{"formula": "dimanganese phosphide", "sg": "P-62m, #189", "xc": "PBEsol", "mean atomic volume [Å³/atom]": 11, "expt.": "volume = 12.26 Å³/atom (diffraction)"}
{"formula": "SnSiO4", "sg": "R-3m, #166", "xc": "HSE06@PBE", "computed minimum direct band gap [eV]": 4.492}
{"formula": "LuGa2AlO6", "sg": "R3", "xc": "revPBE", "formation enthalpy [eV per atom]": -2.3}
{"formula": "molybdenum phosphide", "sg": "P63/mmc, #194", "xc": "LAK", "DOS within ~0.2 eV of EF [states/eV per atom]": 0.398, "average electron speed at the Fermi level [10⁵ m/s]": 6.307}